Task: estimate the optB88-vdW//r2SCAN+rVV10 result for the reaction O-[C3H9Si]* + MoCl5 → O-MoCl4* + [C3H9Si]Cl at a full inhibitor layer of (dimethylamino)trimethylsilane (bound by SiMe3(NMe2) + H* → SiC3H9* + C2H7N; 2.8 per nm²) on Cu2O(100) with 5.6 bridging OH per nm² (a model of copper's native oxide) (1.43 nm² cell) (remark: not checked against measurements; an unconfirmed saddle).
Answer: apparent barrier (transition state vs. separated reactants) 2.10 eV

Task: estimate the ωB97M-V//ωB97X-D3(BJ) result for the gas-phase dissociative electron attachment e⁻ + Hf(NHMe)(OMe)3 → Hf(NHMe)(OMe)2⁻ + OCH3 (remark: not checked against measurements).
Answer: thermodynamic threshold (T = 0 K) 4.85 eV

Task: estimate the PBEsol on rescaled r2SCAN geometries result for a pair of carbon and nitrogen interstitials in cubic Cu (Fm-3m) (supercell of 108 sites, d(C–N) = 4.38 Å, no host neighbors in common, CN(C–Cu) = 6, CN(N–Cu) = 6) (remark: not checked against measurements; may not be converged with the k-mesh).
Answer: pair binding energy (positive when binding is favorable) 0.009 eV

Task: estimate the ωB97X-D3(BJ) result for gaseous SiCl3(dmp) (name: trichloro(3-dimethylaminopropyl)silane).
Answer: length of the shortest bond between central Si and ligand Cl 2.037 angstrom, maximum Si–Cl distance (central atom to ligand) 2.061 angstrom, distance between the central Si atom and a coordinating C atom 1.856 angstrom, Si–N separation 3.050 angstrom, narrowest C–Si–Cl angle 104 degrees and widest angle at silicon between Si–C and Si–Cl bonds 117 degrees

Q: What does B2GP-PLYP-D3(BJ)//ωB97X-D3(BJ) give for the gas-phase electron-impact dissociative ionization e + Sb(CF3)Cl2 → Sb(CF3)Cl⁺ + Cl + 2e (remark: not checked against measurements)?
A: The thermodynamic threshold (T = 0 K) is 12.02 eV.

Q: What does PBE0-D3(BJ)//ωB97X-D3(BJ) give for the reactant complex of the gas-phase ligand exchange Rh(Me-amd)(CO)2 + BH3 → RhH(CO)2 + BH2N(C(CH3)(NCH3))(CH3) (singlet; Me-amd: N,N'-dimethylacetamidinate) (remark: not checked against measurements)?
A: The ΔH(298 K) relative to separated reactants is -122.1 kJ mol⁻¹.

Task: estimate the RPBE on rescaled r2SCAN geometries result for O hopping between interstitial positions in tetragonal CuAl2 (I4/mcm) (remark: not checked against measurements).
Answer: activation energy for migration along [001] neglecting zero-point energy 1.05 eV and diffusion barrier along [001] with r2SCAN zero-point correction 1.04 eV

Task: estimate the PBE0-D3(BJ)//ωB97X-D3(BJ) result for the gas-phase dissociation NbO(NH2)3 → NbO(NH2)2 + NH2 (remark: not checked against measurements; a structure keeps a stray imaginary mode).
Answer: BDE at 0 K 3.93 eV

Q: What does HSE06-D3(BJ)//r2SCAN+rVV10 give for the reaction O-H* + Hf(NMe2)4 → O-Hf(NMe2)3* + HNMe2 (Hf(NMe2)4 = tetrakis(dimethylamido)hafnium) on amorphous TiO2 with 4.1 OH per 100 Å² of surface (A = 1.46 nm² per cell) (remark: r2SCAN+rVV10 missed its lab check on barriers; one patch of a glass that a learned potential made)?
A: The Ea from the adsorbed state is 0.17 eV and the apparent barrier (transition state vs. separated reactants) is -2.32 eV.

Task: estimate the rev-vdW-DF2 result for the reaction MoO2(HCl)(NH)* → MoO2(NH)* + HCl* on Mo/N-terminated β-Mo2N(001) (remark: this method puts whole depositions too far uphill).
Answer: energy change of the surface reaction, each species adsorbed on its own -0.12 eV

Q: What does scalar-relativistic PBE0 give for an isolated system of one neutral carbon atom and one neutral barium atom (pair energy minus the sum of the isolated-atom energies, lowest state found) (remark: not checked against measurements)?
A: The interatomic potential energy U(r) at r = 0.45 Å is 940.3 eV, the interatomic potential energy U(r) at r = 0.5 Å is 698.5 eV, the interatomic potential energy U(r) at r = 0.6 Å is 401.4 eV, the interatomic potential energy U(r) at r = 0.7 Å is 244.7 eV, the interatomic potential energy U(r) at r = 0.8 Å is 155.4 eV and the interatomic potential energy U(r) at r = 0.9 Å is 99.47 eV.

Task: estimate the r2SCAN on HSE06 geometries result for C(O) in monoclinic ZrO2 (P2_1/c) (charge +1, spin 1/2, on the O site with 3 Zr at a mean 2.09 Å, about C1 symmetry, nucleus: C with 1 O at 1.38 Å and 3 Zr at 2.28 to 2.50 Å, part of the defect and with the most spin) (remark: this charge is never the stable one).
Answer: ∫(ρ↑ − ρ↓) dV over the atom's Voronoi cell 0.621 electrons

Task: estimate the HISS result for substitutional N at the O site in amorphous InGaZnO4 (remark: a learned potential made the glass; not checked against measurements, and a related check on crystals missed).
Answer: σ(ΔE_rxn) over sites for filling V_O from ½N2 (q = 0 → -1, EF = EC) 0.47 eV and σ(ΔE_rxn) over sites for filling V_O from ½N2 (q = +2 → -1, EF = EC) 0.72 eV

Task: estimate the r2SCAN+rVV10//rev-vdW-DF2 result for a (100)-oriented surface of tetragonal Mo5Si3 (I4/mcm) (outer planes as cut: Mo2/Mo2/Si2/Mo2 at depths of 0.0/0.5/1.0/1.9 Å, axes: 9.7 × 9.7 × 4.9 Å) (remark: not checked against measurements).
Answer: surface energy γ (at mid-range chemical potentials) 3.55 J/m²

Task: estimate the PBE0-D3(BJ)//ωB97X-D3(BJ) result for gaseous RuH2(CO) (name: carbonyldihydridoruthenium) (remark: not checked against measurements).
Answer: vertical ionisation energy (VIE) 8.57 eV, VEA 0.55 eV, adiabatic electron affinity (AEA) 1.02 eV and E(neutral) − E(anion) at the anion's equilibrium geometry 2.33 eV

Q: What does r2SCAN-D4//PBE0-D3(BJ) give for the gas-phase reaction HfCl3(NEt2) → HfCl3(NHEt) + C2H4 (remark: not checked against measurements)?
A: The enthalpy of reaction at 298 K is 85.4 kJ mol⁻¹.

Q: What does HSE06 hybrid DFT give for a Si(La)-v(La) pair in hexagonal La2O3 (P-3m1) (charge-state-specific ground-state geometry) (remark: not checked against measurements)?
A: The minimum principal component of the elastic dipole tensor, charge state -2, Fermi level at the valence band maximum (positive for expansion) is -10.2 eV, the intermediate principal double-force moment of the defect (elastic dipole, positive = expansive), charge -2, Fermi level at the top of the valence band is -4.9 eV and the P_max(q = -2, EF = E_VBM), largest eigenvalue of the elastic dipole tensor (positive = expansion) is 3.2 eV.

Task: estimate the HSE06 on r2SCAN geometries result for an O atom (bonded to 1 In, 1 Ga and 2 Zn; 3.39 Å from the defect) at interstitial H (charge +1; as a hydroxyl; nearest metals Ga at 2.3 Å, Ga at 2.4 Å, Ga at 2.6 Å, Zn at 2.7 Å and In at 2.7 Å) in amorphous 2:2:1 indium-gallium-zinc oxide (remark: such values missed their lab check; a learned potential made the glass).
Answer: ¹⁷O QCC (C_Q) -3.01 MHz

Q: What does r2SCAN meta-GGA give for orthorhombic PtSi (Pnma) (c > a > b) (remark: the lattice has imaginary phonons at 295 K in one or more functionals)?
A: The a is 5.615 angstrom, the b is 3.611 angstrom and the lattice parameter c is 5.951 angstrom.
In the lab, it shows a = 5.595, b = 3.603, c = 5.932 Å (diffraction, on the paper's own axes).

Q: What does r2SCAN+rVV10 give for a 3-atom Cu cluster on TiN(111), with a full layer of O in the places of the next N (lowest flat-lying form) (remark: an idealized termination)?
A: The d_min(Cu-Cu) in the cluster is 2.31 angstrom, the shortest distance to a surface O atom is 1.92 angstrom, the Q_Bader of the cluster is 0.98 e, the cluster-projected net spin moment, Hirshfeld scheme is 0.0 Bohr magnetons and the cluster adhesion energy referenced to the unrelaxed gas-phase cluster in its supported shape (positive means bound) is 3.42 eV.

Q: What does rev-vdW-DF2 give for the reaction CCHCHCO* + O* → CCCHCO* + OH* on the Mo(110) surface?
A: The r(C···H) of the scissile bond in the transition structure is 1.78 angstrom, the d(H–O) at the transition state for the incipient bond is 1.07 angstrom, the abs(ν_imag) at the TS, rigid slab is 388 1/cm, the net atomic Bader charges summed over the adsorbate in the transition state is -2.79 e and the ZPE correction to Ea,fwd is -0.14 eV.

Task: estimate the LAK on r2SCAN geometries result for an In atom (bonded to 6 O; 3.64 Å from the defect) at an O vacancy holding one H (charge +1; as H on metal; the missing O was bonded to 3 In and 1 Ga; nearest metals Ga at 1.7 Å, In at 2.3 Å, In at 2.6 Å, In at 2.7 Å and In at 3.3 Å) in amorphous 3:1:1 indium-gallium-zinc oxide (remark: such values missed their lab check, which had only other elements; a learned potential made the glass).
Answer: ¹¹⁵In NQCC (C_Q) -178 MHz

Task: estimate the HSE06 at r2SCAN's lattice result for B(In) in InP (defect with full tetrahedral symmetry, q = 0).
Answer: B–P separation averaged over 4 neighbours of the defect's boron atom (64-site supercell, single-k-point sampling) 2.102 angstrom

Q: What does PBEsol at r2SCAN's lattice give for Al on Si's site in HfSiO4 (I41/amd) (charge -1, D2d symmetry)?
A: The average Al–O bond length over 4 bonds to the defect Al is 1.731 angstrom.

Task: estimate the harmonic transition-state theory on r2SCAN+rVV10//rev-vdW-DF2 result for the elementary step Al(CH3CH(CH2)CH3)(acac)_ad → Al(acac)_ad + CH3CH(CH2)CH3_ad on the Al/Ir-terminated (110) face of IrAl (acac: acetylacetonate) (remark: the same calculation in rev-vdW-DF2 missed its lab check on barriers).
Answer: 200 °C forward rate constant, log10(k/s⁻¹) 3.7, 300 °C forward rate constant, log10(k/s⁻¹) 5.7, 400 °C forward rate constant, log10(k/s⁻¹) 7.1 and 300 °C reverse rate constant per site at unit coverages, log10(k/s⁻¹) 4.8

Q: What does B3LYP-D4/C-PCM give for the aqueous cleavage of the Si-Si bond of SiH3-SiH3 (a cluster model of silicon) by water (helped by HF) (3 further explicit waters, etchant at 1 mol/L, direct path with no adduct) (remark: this method missed its lab check)?
A: The Gibbs free energy increase at 25 °C between the two points that define the ωB97M-V barrier is 151.3 kJ mol⁻¹.

Q: What does transition-state theory on rev-vdW-DF2//r2SCAN+rVV10 give for trihydrido(trimethylamine)aluminium adsorbed on methylated amorphous SiO2 (a model of SiOCH), with 2.8 Si-CH3 and 1.4 OH per nm² (1.45 nm² cell, gas at 10 Pa) (remark: not checked against measurements; one patch of a glass that a learned potential made; the slab may have a lower form)?
A: The log10 θeq of the intact molecule at 250 °C, neglecting reactions is -6.0.

Task: estimate the r2SCAN+rVV10 result for wurtzite GaN co-doped with Li (4.17% of cation sites) and Nb (4.17% of cation sites) (cell and ions relaxed to zero stress, single Ga44Li2Nb2N48 SQS cell) (remark: this method missed its lab check).
Answer: ordinary component of the high-frequency dielectric tensor, E ⊥ c 5.58 and ε∞,∥ 5.78

Task: estimate the r2SCAN meta-GGA result for an O atom (bonded to 1 In, 1 Ga and 2 Zn; 3.28 Å from the defect) at an O vacancy (charge 0; the missing O was bonded to 1 In and 2 Ga; nearest metals In at 1.5 Å, Ga at 1.7 Å, Ga at 2.8 Å, Zn at 3.2 Å and Zn at 3.3 Å) in amorphous 2:1:1 indium-gallium-zinc oxide (remark: such values missed their lab check; a learned potential made the glass).
Answer: ¹⁷O QCC (C_Q) 2.67 MHz and ηQ 0.37

Q: What does rev-vdW-DF2 give for Co-substituted Ir(111) (one host atom replaced in the top layer) (remark: this method missed its lab check on pure metals)?
A: The substitution energy relative to bulk Ir and ferromagnetic bulk Co is 0.19 eV and the solute segregation energy (zero at the corresponding site 4.4 Å deep, negative where this site is more stable) is 0.00 eV.

Q: What does HISS give for Te(O) in baddeleyite-type HfO2 (O sublattice position coordinated by 4 Hf atoms, mean separation 2.20 Å, total spin magnetization 1 μB (charge state +5), 0 μB (charge state +4), metastable state of the +4 defect) (remark: it has rearranged away from the named sites; one charge is never the lowest (negative U); an unsure charge correction; such values missed their lab check)?
A: The photon energy of vertical emission on electron capture at charge +5, if radiative is 3.97 eV and the vertical photoionization energy for electron emission from charge state +4 is 5.97 eV.

Q: What does r2SCAN + T-matrix and Boltzmann transport give for As(B) in cubic BN (F-43m) (charge state 0, 1×10²⁰ defects per cm³) (remark: this method missed its lab check)?
A: The relative reduction in κph (300 K) is 69 % and the Δ(1/κ) at 300 K is 2.7 m K/kW.